First-principles data

crystal, symmetry, case, method, result, observed
Al₆As₇B, R3m, -, r²SCAN, lattice parameter a 3.936 angstrom; c-axis length 67.78 angstrom; crystal density 3.820 g/cc; mean NN distance 2.374 angstrom, -
HfPbS₃, Pm3̄m, -, HSE06, lattice parameter a 4.929 angstrom; crystal density 6.682 g/cc; mean NN distance 2.669 angstrom; smallest separation between any lead atom and another atom 3.485 angstrom, "HfPbS3 (orthorhombic, Pnma): density 6.84 g/cm³ (X-ray density)"
CNNbW, P3m1, at 12 gigapascals, r²SCAN, lattice parameter a 3.013 angstrom; c-axis length 10.63 angstrom; crystal density 12.03 g/cc; mean NN distance 2.154 angstrom; shortest C–neighbor distance in the first coordination shell 2.079 angstrom; maximum distance from C to its first-shell neighbors 2.276 angstrom, -
GeNiTi, P6̄2m, -, r²SCAN, lattice parameter a 6.209 angstrom; c-axis length 3.698 angstrom; crystal density 7.230 g/cc; mean NN distance 2.460 angstrom; shortest Ni–neighbor distance in the first coordination shell 2.375 angstrom; maximum distance from Ni to its first-shell neighbors 2.941 angstrom, "GeNiTi (NiTiSi type, Pnma): density 7.11 g/cm³ (293 K, X-ray density, X-ray diffraction)"
Cu₃PSe₄, Pmn2₁, -, r²SCAN, lattice parameter a 7.675 angstrom; b 6.667 angstrom; c-axis length 6.377 angstrom; crystal density 5.470 g/cc; mean NN distance 2.314 angstrom; shortest Cu–neighbor distance in the first coordination shell 2.381 angstrom, "a = 7.685, b = 6.656, c = 6.377 Å (on the paper's own axes)"
Ti4Ru2NiAl9, P4mm, +1% uniaxial strain along [001], r²SCAN, lattice parameter a 3.888 angstrom; c-axis length 15.65 angstrom; crystal density 4.878 g/cc; mean NN distance 2.684 angstrom; shortest Ni–neighbor distance in the first coordination shell 2.629 angstrom; maximum distance from Ni to its first-shell neighbors 2.750 angstrom, -
As₂S₃Sb₄Te, Cm, -, HSE06+D3, lattice parameter a 11.01 angstrom; b 3.998 angstrom; c-axis length 12.73 angstrom; crystal density 5.556 g/cc; mean NN distance 2.501 angstrom; conventional unit cell angle β 113.3 °, -
AuIn₄Pd₅, P4/mmm, -, r²SCAN, lattice parameter a 3.268 angstrom; c-axis length 16.15 angstrom; crystal density 11.44 g/cc; mean NN distance 2.803 angstrom; shortest Pd–neighbor distance in the first coordination shell 2.756 angstrom; maximum distance from Pd to its first-shell neighbors 3.291 angstrom, -